DFT results

Mg6Zn2BN (space group P4/mmm) by DFT (PBE) -> lattice parameter a 4.447 Å, length of lattice vector c 8.819 Å, D_calc 2.870 g/cm^3, mean distance to the closest neighbouring atom 2.360 Å
VRuSi (space group F-43m, No. 216) by DFT (PBEsol) -> lattice parameter a 5.657 Å, D_calc 6.609 g/cm^3, mean distance to the closest neighbouring atom 2.449 Å
Sr3FeO4F (space group I4/mcm, No. 140) by PBE+U -> lattice parameter a 6.861 Å, length of lattice vector c 11.57 Å
MgSO4 (anhydrous magnesium sulfate) (space group F-43m, No. 216), at 1.5 GPa by DFT (r2SCAN) -> lattice parameter a 7.724 Å, D_calc 1.735 g/cm^3, mean distance to the closest neighbouring atom 1.528 Å, mean distance between the magnesium site and the 4 closest atoms 1.889 Å [experimental value: MgSO4 (orthorhombic) at ambient pressure: density = 2.908 g/cm³ (calculated from unit cell, X-ray)]
Y2ScAsN4 (space group Pmm2, No. 25), at 2 GPa by DFT (PBE) -> lattice parameter a 3.916 Å, lattice constant b 4.741 Å, length of lattice vector c 6.624 Å, D_calc 4.776 g/cm^3, mean distance to the closest neighbouring atom 2.198 Å, shortest bond length from N to its first coordination sphere 2.157 Å
Sr2TiPbO6 (space group P4/mmm, No. 123), at 3 GPa by DFT (PBE) -> lattice parameter a 4.099 Å, length of lattice vector c 8.148 Å, D_calc 6.382 g/cm^3, mean distance to the closest neighbouring atom 2.152 Å, shortest bond length from Pb to its first coordination sphere 2.050 Å, longest Pb bond length in the first coordination shell 2.177 Å
La3FeAl2O9 (space group P4/mmm), -2% biaxial strain in the (110) plane by DFT (PBEsol) -> lattice parameter a 3.760 Å, length of lattice vector c 11.16 Å, D_calc 7.061 g/cm^3, mean distance to the closest neighbouring atom 2.015 Å, shortest bond length from Al to its first coordination sphere 1.842 Å, longest Al bond length in the first coordination shell 1.880 Å
HfPtSi (space group Pnma, No. 62), +1.5% biaxial strain in the (001) plane by DFT (PBEsol) -> lattice parameter a 6.629 Å, lattice constant b 3.924 Å, length of lattice vector c 7.423 Å, D_calc 13.82 g/cm^3, mean distance to the closest neighbouring atom 2.549 Å, shortest bond length from Pt to its first coordination sphere 2.459 Å [experimental value: HfPtSi (Pnma): a = 6.55, b = 3.881, c = 7.505 Å (quoted from experiment, on the paper's own axes)]
NiSi (nickel monosilicide) (space group Pmmn, No. 59), -4.5% uniaxial strain along [001] by DFT (r2SCAN) -> lattice parameter a 3.087 Å, lattice constant b 3.248 Å, length of lattice vector c 4.454 Å, D_calc 6.455 g/cm^3, mean distance to the closest neighbouring atom 2.219 Å, shortest bond length from Si to its first coordination sphere 2.219 Å [experimental value: NiSi (Pmmn): a = 3.021 Å (synchrotron powder XRD, on the paper's own axes); unstrained NiSi (Pnma): density = 5.92 g/cm³]
Ge2Y2Te5 (space group P-3m1, No. 164), -1% uniaxial strain along [1-100] by rev-vdW-DF2 -> lattice parameter a 4.267 Å, length of lattice vector c 17.44 Å, D_calc 5.768 g/cm^3, mean distance to the closest neighbouring atom 2.982 Å, shortest bond length from Y to its first coordination sphere 2.961 Å, longest Y bond length in the first coordination shell 3.210 Å
SnS (space group Imm2), -2.4% biaxial strain in the (010) plane by rev-vdW-DF2 -> lattice parameter a 4.013 Å, lattice constant b 5.841 Å, length of lattice vector c 4.020 Å, D_calc 5.314 g/cm^3, mean distance to the closest neighbouring atom 2.840 Å, shortest bond length from S to its first coordination sphere 2.840 Å [experimental value: unstrained SnS (herzenbergite, Pnma): density = 5.22 g/cm³]
Pd4S5F3 (space group Imm2, No. 44) by DFT (PBE) -> lattice parameter a 7.080 Å, lattice constant b 7.453 Å, length of lattice vector c 9.092 Å, D_calc 4.451 g/cm^3, mean distance to the closest neighbouring atom 2.226 Å, shortest bond length from S to its first coordination sphere 2.187 Å
ZrSi3C2Ge2 (space group P3m1), at 10 GPa by DFT (PBEsol) -> lattice parameter a 3.032 Å, length of lattice vector c 13.82 Å, D_calc 5.205 g/cm^3, mean distance to the closest neighbouring atom 2.087 Å, shortest bond length from Zr to its first coordination sphere 2.598 Å, longest Zr bond length in the first coordination shell 3.032 Å
Ca2RuO4 (space group Cmce), -1% biaxial strain in the (001) plane by DFT (r2SCAN) -> lattice parameter a 12.39 Å, lattice constant b 5.235 Å, length of lattice vector c 5.352 Å, D_calc 4.692 g/cm^3, mean distance to the closest neighbouring atom 2.058 Å, shortest bond length from O to its first coordination sphere 1.933 Å
GaB5P3As3 (space group P3m1, No. 156), +1% uniaxial strain along [0001] by DFT (PBEsol) -> lattice parameter a 3.342 Å, length of lattice vector c 17.17 Å, D_calc 4.415 g/cm^3, mean distance to the closest neighbouring atom 2.043 Å, shortest bond length from Ga to its first coordination sphere 2.310 Å, longest Ga bond length in the first coordination shell 2.429 Å
alpha-elemental bismuth by DFT (r2SCAN) -> lattice parameter a 4.535 Å, length of lattice vector c 12.36 Å, D_calc 9.458 g/cm^3, mean distance to the closest neighbouring atom 3.073 Å [experimental value: a = 4.55 Å (hexagonal axes), density = 9.8 g/cm³ (native bismuth)]